Crystal	Symmetry	Method	Volume [Å³/atom]	experiment
ErPd₂Si₂	I4/mmm	DFT (r2SCAN)	16.8	volume 16.34 Å³/atom (diffraction)